- hexagonal Be₃N₂: optB88-vdW mean atomic volume 6.9 Å3/atom; vs expt.: Be3N2 (Ia-3): volume 6.75 Å³/atom (diffraction)
- Fe₂NbS₉Sr₃ in P-3m1, #164: PBEsol mean atomic volume 20.0 Å3/atom
- Ta2Mo5 in R-3m, -2% biaxial strain in the (10-10) plane: EAM (force field) mean atomic volume 15.9 Å3/atom
- Hg₃KRb₂Sb₂ in R-3m, #166: r2SCAN mean atomic volume 35.2 Å3/atom
- Cu₃Se₂ in R32, #155, under 8 GPa pressure: HISS mean atomic volume 15.6 Å3/atom; vs expt.: Cu3Se2 (P-421m) at ambient pressure: volume 17.56 Å³/atom (diffraction)
- C10H2I2O2S2 in P21/c, at 6 GPa: r²SCAN+D4 mean atomic volume 12.8 Å3/atom; vs expt.: C10H2I2O2S2 (P21/c) at ambient pressure: volume 16.37 Å³/atom (93 K, diffraction)
- CuCrTe2 in R-3m, at 6 GPa: SevenNet-0 (machine-learned potential) (remark: doubtful: it relaxed to a cell whose proportions differ from the given one's by over 8%) mean atomic volume 20.1 Å3/atom
- ordered Rb₀.₅Na₂.₅As in Immm, #71, (010) in-plane biaxial strain of -0.5%: PET-OMat-S (machine-learned potential) mean atomic volume 32.5 Å3/atom
- HgPb₃Se₂Te₂ in Cmmm, #65, (010) in-plane biaxial strain of -1.2%: vdW-DF2 mean atomic volume 34.4 Å3/atom
- AuBi in P6₃/mmc, #194: optB88-vdW mean atomic volume 27.0 Å3/atom
- Cd₃PbS₂Te₂ in Pm, #6: r2SCAN mean atomic volume 31.1 Å3/atom
- KNbO₃ in Amm2, #38: r2SCAN mean atomic volume 13.0 Å3/atom; vs expt.: volume 12.94 Å³/atom (diffraction)